BPC2 (P2221), (110) surface, 14.3 Å film; PBEsol; E_vac − E_VBM 5.08 eV
cubic InN(1 1 0) surface, 5.3 Å thin film; LDA; E_vac − E_VBM 5.50 eV
rhombohedral GaAl4Sb5(11-20) surface (R3m), 4.3 Å thin film; PBE+D3(BJ); E_vac − E_VBM 5.08 eV
monoclinic ZrTiO4(1 0 0) surface (C2/m), 18.2 Å thin film; PBEsol; E_vac − E_VBM 7.36 eV
rhombohedral BiI3, free-standing 2D crystal, 2 ML; HSE06; E_vac − E_VBM 6.96 eV [measured: BiI3 (R-3): ionisation energy = 6.3 eV (film, ultraviolet photoelectron spectroscopy)]
trigonal Al3As2Sb(11-20) surface (P3m1), 8.3 Å thin film; LDA; E_vac − E_VBM 5.16 eV
SnHfO4 (I41md), (110) surface, 7.3 Å film; r2SCAN; E_vac − E_VBM 8.06 eV
trigonal BaCd2Sb2(10-11) surface (P-3m1), 11.0 Å thin film; PBEsol; E_vac − E_VBM 3.79 eV
tetragonal HgMg4Te5(1 0 0) surface (I-4), 5.1 Å thin film; RPBE; E_vac − E_VBM 5.49 eV
hexagonal InScS3(10-10) surface (P63/mmc), 14.4 Å thin film; PBE; E_vac − E_VBM 5.59 eV
rutile SnO2(0 0 1) surface, 4.8 Å thin film; HSE06@PBE; E_vac − E_VBM 7.62 eV [measured: SnO2 (P42/mnm): ionisation energy = 8.6 eV]
wurtzite CdTe (P63mc), (10-10) surface, 7.9 Å film; PBEsol; E_vac − E_VBM 5.28 eV [measured: CdTe (F-43m): ionisation energy = 5.9 eV (photoemission threshold)]